Computed values

We ran PET-OMAD-S (machine-learned potential) on CuInSSe [P3m1] and found that its E_f is -0.38 eV/atom.
When HfSiC2 [R3m] is calculated with MACE-MPA-0+D3(BJ) (machine-learned potential), the E_f is 0.08 eV/atom.
We ran PBEsol on ordered Ge0.5Si0.5O2 [Pc] and found that its E_f is -2.28 eV/atom.
As measured, V2AlC (P63/mmc) has a formation enthalpy of -188.3 kJ/mol (298 K, from measured equilibrium temperature). When V2AlC MAX phase [P63/mmc] is calculated with PBEsol, the E_f is -0.58 eV/atom.
When HfNiGeSi [Pmn21] is calculated with PET-OMat-S (machine-learned potential), the E_f is -0.42 eV/atom.
When BaSrZrRuO6 [Pmmm] is calculated with MACE-MPA-0 (machine-learned potential), the E_f is -2.63 eV/atom.
We ran PET-OMat-S (machine-learned potential) on PdNiGe2 [Pmn21] and found that its E_f is -0.33 eV/atom.
We ran PBE on KCdSb [P4/nmm] (remark: doubtful: it includes the strain energy of another functional's geometry) and found that its E_f is -0.40 eV/atom.
We ran PBE on InAlO3 [R-3c] and found that its E_f is -2.15 eV/atom.
We ran PET-OMAD-S+D3(BJ) (machine-learned potential) on a two-dimensional crystal of ordered GaTe0.5Se0.5 [R3m] (layer number N = 1) and found that its E_f is -0.26 eV/atom.
We ran PET-OMat-S (machine-learned potential) on Hf2Ta2NbCN4 [Cm] and found that its E_f is -1.22 eV/atom.
When Cs4SnTeS3 [R3m] is calculated with PBE (remark: doubtful: it includes the strain energy of another functional's geometry), the E_f is -0.89 eV/atom.
We ran PBE+D3 on In2GaAlO6 [Cm] and found that its E_f is -1.89 eV/atom.
When Ge4ZrNbTi2O16 [I222] is calculated with PBEsol, the E_f is -2.33 eV/atom.
We ran MACE-MPA-0+D3(BJ) (machine-learned potential) on a two-dimensional crystal of BiSb3Se6 [Cm] (layer number N = 1) and found that its E_f is -0.28 eV/atom.
When InScO3 [C2/m] is calculated with PBE (remark: doubtful: it includes the strain energy of another functional's geometry), the E_f is -2.44 eV/atom.